As measured, CaCl2 (Pnnm) has a volume of 28.09 Å³/atom (diffraction). With DFT-PBEsol, we obtain for CaCl2 (calcium chloride) (space group Fm-3m, #225) an atomic volume of 24.2 A^3/atom.

Calculations on the (010) surface of B3AlP2As2 (space group Cm) (3.4 Å film) with HSE06+D3(BJ) yield an EA of 3.85 eV.

With DFT-r2SCAN, we obtain for the (11-20) surface plane of HgCd2SeTe2 (space group P3m1, #156) (film 6.7 angstroms in thickness) a calculated direct gap E_g,dir of 1.579 eV.

With PET-MAD-S 1.6 (machine-learned potential), we obtain for the (11-20) surface of GeSi3 (space group R3m) (3.9 Å film, hydrogen-capped) an excess energy per unit surface area vs. the bulk and free H2 molecules of 0.272 J/m².

With PET-OMAD-S (machine-learned potential), we obtain for Sn3Si4 (space group R3m) a C44 of 16.00 GPa, a ν_VRH of 0.336 and a calculated Vickers hardness (empirical relation) of 3.237 GPa.

With SevenNet-l3i5 (machine-learned potential), we obtain for Ni3CoYB (space group C222, #21) a B_0 of 159 GPa.

With PET-OMat-S (machine-learned potential), we obtain for NbTl3Se4 (space group I-43m, #217) an atomic volume of 32.7 A^3/atom.

Calculations on the (001) surface plane of cubic tin dioxide (space group Pa-3, #205) (film 10.2 angstroms in thickness) with DFT-PBE (remark: doubtful: it includes the strain energy of another functional's geometry) yield a surface energy per unit area of 1.46 J/m².

With RPBE+D3, we obtain for Va_As^{×} (next to 3 Al and 1 In) in AlGaInAs3 (space group P3m1, #156) (24-atom supercell) (remark: doubtful: the moment doesn't fit the electron count, so bands are partly filled on this k-mesh) a total spin magnetic moment of the cell of 0.758 μ_B and a maximum spin magnetic moment on a single atom of 0.043 μ_B.

With RPBE, we obtain for a (100) film of TaWGe2Si2 (about 8 Å thick (on the ordered crystal's own axes), with Pt for the outermost Ge) a DOS within ~0.2 eV of E_F of 0.666 states/eV per atom.

Calculations on an isolated sheet of ordered GaTe0.5Se0.5 (space group P3m1, #156) (N = 2 layers) with PBE+D3(BJ) yield a cleavage energy E_cl of 0.32 J/m².

With MACE-MPA-0 (machine-learned potential), we obtain for Bi3TlK2S6 (space group C2/m, #12) an atomic volume of 28.0 A^3/atom.

With DFT-PBE, we obtain for the (001) surface plane of TaSTe (space group F-43m, #216) (film 5.3 angstroms in thickness) a DOS within ~0.2 eV of E_F of 0.497 states/eV per atom.

Calculations on an isolated sheet of TaAsCl (space group R3m, #160) (1L) with DFT-r2SCAN yield a DOS within ~0.2 eV of E_F of 0.444 states/eV per atom.

Calculations on Mn substituting for Zn in CdZnTe2 (space group R3m) (25% Mn) with DFT-PBEsol yield a total spin magnetic moment of the cell of 5 μ_B and a maximum spin magnetic moment on a single atom of 4.382 μ_B.

In the lab, bulk InN (P63mc) shows a band gap of 0.7 eV (approximate). Calculations on the (11-20) surface of wurtzite InN (space group P63mc) (7.1 Å film) with HSEsol yield a calculated direct gap E_g,dir of 1.314 eV.

With vdW-DF-cx, we obtain for Li_i^{×} in double perovskite strontium aluminum tantalate (space group Fm-3m, #225) (40-atom simulation cell, with respect to the elemental phases) (remark: doubtful: it includes the strain energy of another functional's geometry) a formation energy of 2.97 eV.

With MACE-MPA-0 (machine-learned potential), we obtain for CoTiGe (space group P-62m, #189) a formation enthalpy of -0.61 eV atom⁻¹.

Calculations on the (100) surface plane of AlGa4P2As3 (space group I-4m2, #119) (film 7.9 angstroms in thickness) with DFT-HSE06 yield a calculated direct gap E_g,dir of 2.235 eV.

Calculations on the (0001) surface of trigonal Te (space group P3121) (11.9 Å film) with DFT-PBEsol yield a nearest-neighbor distance averaged over all atoms of 3.041 Å, a vertical distance between the film's topmost and bottommost nuclei of 9.525 Å and a shortest interatomic contact of 3.039 Å.

Calculations on a sheet of ZrSnS2Se2 (space group P2/m) (2 layers) with DFT (LDA) (remark: doubtful) yield a DOS within ~0.2 eV of E_F of 0.196 states/eV per atom.

Calculations on Fe3Ge (space group Pm-3m, #221) with DFT-r2SCAN yield a calculated energy gap of 0.00 eV.

With DFT-PBEsol, we obtain for the (110) surface plane of SnHfS4 (space group Imma, #74) (film 5.1 angstroms in thickness) a nearest-neighbor distance averaged over all atoms of 2.399 Å, a vertical distance between the film's topmost and bottommost nuclei of 3.490 Å and a shortest interatomic contact of 2.367 Å.

With DFT-PBEsol, we obtain for NbHf2TaSi4 (space group Pmmm, #47) an atomic volume of 16.1 A^3/atom.

With PBE+D3(BJ), we obtain for an isolated sheet of rhombohedral bismuth selenide (N = 2 layers) an EA of 5.06 eV.

Calculations on a sheet of TiSnS2Se2 (space group P2/m) (2 layers) with PBE+D3(BJ) yield a nearest-neighbor distance averaged over all atoms of 2.519 Å, a distance between the outermost atomic planes of 9.159 Å and a mean interlayer distance of 5.895 Å.

Calculations on Al2Y5LaO12 (space group Cm, #8) with SevenNet-0 (machine-learned potential) yield a polycrystalline shear modulus in the Voigt-Reuss-Hill approximation of 55.14 GPa, a VRH-averaged elastic modulus E of 144.9 GPa, a highest Γ-point phonon frequency of the simulation cell of 714.8 1/cm, an energy of mixing ΔE_mix (reference states: La3AlO6 and Y3AlO6, both in space group Cmc21) of 9.269 meV atom⁻¹, a ν_VRH of 0.314 and a polycrystalline longitudinal sound velocity of 6.381 km s⁻¹.

Calculations on Va_Sn^{×} in SnTaSe4 (space group P2/m, #10) (24-atom supercell) with DFT (LDA) yield a DOS within ~0.4 eV of E_F of 0.399 states/eV per atom.

With HSE06@PBE, we obtain for an isolated sheet of α-platinum dioxide (space group P-3m1, #164) (N = 2 layers) a VBM depth below vacuum of 8.04 eV.

With DFT-PBEsol, we obtain for the (11-20) surface plane of V2CaAs2 (space group P-3m1, #164) (film 5.9 angstroms in thickness) a workfunction of 3.69 eV.

Calculations on the (001) surface plane of orthorhombic nickel germanide (film 5.7 angstroms in thickness) with DFT-PBE yield a workfunction of 4.30 eV.

Calculations on the (110) surface plane of LaSO (space group Cmce, #64) (film 10.7 angstroms in thickness) with DFT-r2SCAN yield an EA of 1.60 eV.